VSe2 (space group R-3m)
functional: rVV10
volume per atom: 21.2 Å³ per atom

W2N (space group R-3m), at 8 GPa
functional: HISS+SOC
volume per atom: 11.6 Å³ per atom

YAt3 (space group Cmcm)
functional: PET-MAD-S 1.6+D3(BJ) (machine-learned potential)
volume per atom: 39.0 Å³ per atom

SnCl4 (space group I-42m)
functional: vdW-DF-cx
volume per atom: 30.6 Å³ per atom

ScPdAs (space group F-43m)
functional: DFT-PBEsol
volume per atom: 18.5 Å³ per atom

KGaO2 (space group P63/mmc)
functional: SCAN+rVV10
volume per atom: 12.0 Å³ per atom
observed: KGaO2 (Pbca): volume = 15.07 Å³/atom (diffraction)

ordered In0.75Al0.25Sb0.25As0.75 (space group Cm)
functional: DFT-r2SCAN
volume per atom: 28.5 Å³ per atom

face-centered cubic Pt, ε_[111] = +2%, uniaxial
functional: DFT-r2SCAN
volume per atom: 15.4 Å³ per atom
observed: unstrained Pt (Fm-3m): volume = 15.08 Å³/atom (diffraction)

NaBaLaCl6 (space group P3)
functional: MACE-MPA-0 (machine-learned potential)
volume per atom: 26.8 Å³ per atom

La3FeBi (space group R3m), (0001)-plane biaxial strain: +2%
functional: MACE-MPA-0 (machine-learned potential)
volume per atom: 30.6 Å³ per atom

ZrAgCd2 (space group P4/mmm)
functional: LAK
volume per atom: 22.2 Å³ per atom

V4W (space group R-3m)
functional: DFT-r2SCAN
volume per atom: 13.8 Å³ per atom